* CsCuUTe3 in Cmcm: r²SCAN+rVV10 mass per unit volume 6.52 g cm⁻³, formation energy with respect to competing phases -66 meV atom⁻¹, cohesive energy per atom 4.04 eV/atom
* CdI2-type rhodium ditelluride: optB86b-vdW average volume per atom 24.1 Å^3/atom [observed: RhTe2 (Pa-3): volume 22.27 Å³/atom (diffraction)]
* nickel(III) oxide in R-3, no. 148: HSE06 maximum magnetic moment on an individual atom 1.66 Bohr magnetons, net magnetization 0.00 T, ferromagnetic stabilization energy relative to the lowest competing magnetic order -2 meV per magnetic atom
* NiPO4 in C2/c: r2SCAN mass per unit volume 4.28 g cm⁻³, cohesive energy per atom 5.00 eV/atom, D(E_F) 0.085 per eV per atom
* NaLi2BN2 in I4/mmm, no. 139: r2SCAN formation energy per atom -0.87 eV/atom
* MgNiSi2 in Cmcm: PBE average volume per atom 14.3 Å^3/atom
* MnPdF6 in Fm-3m, no. 225: r²SCAN+U formation energy per atom -2.10 eV/atom
* KReO4 in I41/a: PBE magnetic moment 0.00 μB/atom
* phosphorus oxynitride in C2, no. 5: r²SCAN+rVV10 formation energy per atom -1.28 eV/atom [observed: PON (alloy, I-42d): formation enthalpy -371.7 kJ/mol (298 K, high-temperature solution calorimetry in sodium molybdate melt)]
* Hf2ZrO3 in P-62m, no. 189, without spin polarization: r2SCAN average volume per atom 12.5 Å^3/atom
* SrCaMg2Si2 in P4/nmm: r2SCAN average volume per atom 24.5 Å^3/atom
* Ra4Pa2O9 in P2_1/c, no. 14, without spin polarization: r2SCAN average volume per atom 19.3 Å^3/atom
* K2Na2TiS4 in P-4, no. 81: r2SCAN computed E_gap 2.73 eV
* Li2Fe2MoO5 in P-1: r²SCAN+U formation energy per atom -1.85 eV/atom
* Cs2AgCoCl6 in Fm-3m, no. 225: r2SCAN mass per unit volume 4.12 g cm⁻³, cohesive energy per atom 3.11 eV/atom, D(E_F) 0.221 per eV per atom
* ordered K0.5Li0.5OsO3 in P6_3/mmc, no. 194: r2SCAN mass per unit volume 6.63 g cm⁻³, cohesive energy per atom 5.04 eV/atom